First-principles data

With optB88-vdW, we obtain for ZrGeO4 (I4_1/amd) ((001) biaxial strain, ε = +1%) a volume of 12.3 Å3/atom. When unstrained ZrGeO4 (I41/a) is measured, the volume is 10.41 Å³/atom (diffraction).

With r2SCAN meta-GGA, we obtain for Mg3ZnO4 (R-3m) (-1% uniaxial strain along [0001]) a volume of 9.3 Å3/atom.

Calculations on Mg5ZnSSe2Te3 (Pm) with DFT (PBEsol) yield a volume of 28.0 Å3/atom.

With PBEsol+D3(BJ), we obtain for half-Heusler LiZnAs (F-43m) (at 4.5 GPa) a volume of 15.4 Å3/atom.

With DFT-LDA, we obtain for NbRuPtAl (I-4m2) a volume of 14.6 Å3/atom.

With PET-MAD-S 1.6 (machine-learned potential), we obtain for Na2SrSbH (P4/mmm) a volume of 23.6 Å3/atom.

Calculations on CdBr2 (R-3m) with HSE06+D3(BJ) yield a volume of 28.0 Å3/atom.

With DFT (PBEsol), we obtain for SrLaPd6Au4 (Immm) a volume of 19.0 Å3/atom.

Calculations on LiPdGa2 (Fm-3m) with DFT-LDA yield a volume of 13.7 Å3/atom. Experimentally, LiPdGa2 (Fm-3m) has a volume of 13.87 Å³/atom (diffraction).

With r2SCAN meta-GGA, we obtain for Ni2CuZn (C2/m) a volume of 11.2 Å3/atom.

Calculations on alpha-GeTe with DFT-LDA yield a volume of 26.0 Å3/atom. Experimentally, GeTe (Fm-3m) has a volume of 27.27 Å³/atom (diffraction).

With SevenNet-0 (machine-learned potential), we obtain for NiCu2 (C2/m) a volume of 11.5 Å3/atom.

With HSE06 hybrid DFT, we obtain for InGaPAs (P3m1) a volume of 24.3 Å3/atom.

With PET-OMat-S (machine-learned potential), we obtain for Co3IrGeSi3 (R3) a volume of 12.0 Å3/atom.

With PET-OMAD-S (machine-learned potential), we obtain for ordered ZrTiSi0.5Ge0.5 (Imma) a volume of 17.4 Å3/atom.

Calculations on Ta2VC3 (P4/mmm) with r2SCAN+SOC yield a volume of 10.5 Å3/atom.

With MACE-MPA-0 (machine-learned potential), we obtain for La6As2SbBi3 (C2/m) a volume of 34.2 Å3/atom.

Calculations on In2GaNSb2 (P3m1) with DFT-LDA yield a volume of 25.0 Å3/atom.

Calculations on Ta3W2Ru (P4/mmm) with r2SCAN meta-GGA yield a volume of 16.5 Å3/atom.

Calculations on ZrZnSn (P63/mmc) with LAK yield a volume of 20.5 Å3/atom.

Calculations on Hf2ZrC3 (I4/mmm) with r2SCAN+SOC yield a volume of 12.7 Å3/atom.

With r2SCAN meta-GGA, we obtain for MgIn2SeS2Te (P1) a volume of 29.1 Å3/atom.

Calculations on cristobalite-type AlPO4 (I-4) ((001) biaxial strain, ε = -2%) with r2SCAN+rVV10 yield a volume of 14.4 Å3/atom. Experiment gives unstrained AlPO4 (P3121) a volume of 12.86 Å³/atom (diffraction).

Calculations on NbSi2C3 (P6_3mc) with HSE12+SOC yield a volume of 11.5 Å3/atom.

Calculations on Pb3SnSTe3 (R3m) (+1% [0001] uniaxial strain) with r2SCAN+rVV10 yield a volume of 31.5 Å3/atom.

With DFT (PBEsol), we obtain for Cs2ZnH4 (I4/mmm) a volume of 17.4 Å3/atom.

With SOGGA, we obtain for CaLiScIn (F-43m) a volume of 23.9 Å3/atom.

Calculations on VO3 (R-3m) with r2SCAN meta-GGA yield a volume of 12.4 Å3/atom.

With rev-vdW-DF2, we obtain for rock-salt InSe (Fm-3m) (+2% [001] uniaxial strain) a volume of 25.6 Å3/atom.

Calculations on Pb3Sn2SeTe4 (I4mm) (at 1.5 GPa) with DFT (PBEsol) yield a volume of 30.6 Å3/atom.

With HSE12, we obtain for TaNb2Cr2Mo (Cmmm) ((010) biaxial strain, ε = +2.4%) a volume of 15.8 Å3/atom.

With r2SCAN-L, we obtain for Sr3ZnO (Pm-3m) a volume of 27.4 Å3/atom.